Computed values

Task: estimate the r²SCAN+D3(BJ) result for zinc-blende CdS (F-43m) (+2% uniaxial strain along [001]).
Answer: mean atomic volume 25.0 Å³/atom
As measured, unstrained CdS (F-43m) has a volume of 24.81 Å³/atom (diffraction).

Task: estimate the r2SCAN meta-GGA result for orthorhombic NbW₂ (Cmcm) (-1.2% isotropic strain within the (100) plane).
Answer: mean atomic volume 16.3 Å³/atom

Task: estimate the vdW-DF result for LaCuO3 (R-3c).
Answer: mean atomic volume 12.5 Å³/atom
When LaCuO3 (R-3c) is measured, the volume is 11.54 Å³/atom (diffraction).

Task: estimate the r2SCAN meta-GGA result for orthorhombic Al₂As₃B (Imm2) (+1% isotropic strain within the (100) plane).
Answer: mean atomic volume 19.9 Å³/atom

Q: What does MACE-MPA-0 (machine-learned potential) give for orthorhombic AgK₂Sb (Cmcm)?
A: The mean atomic volume is 34.8 Å³/atom.
As measured, AgK2Sb (C2221) has a volume of 33.97 Å³/atom (diffraction).

Q: What does HSE06 hybrid DFT give for trigonal AlB₃P₂Sb₂ (P3m1)?
A: The mean atomic volume is 16.9 Å³/atom.

Q: What does r2SCAN meta-GGA give for monoclinic AsCs₂LiNa₃P (Pm)?
A: The mean atomic volume is 31.3 Å³/atom.

Q: What does DFT (PBEsol) give for orthorhombic AuCuZr₄ (Cmmm)?
A: The mean atomic volume is 19.7 Å³/atom.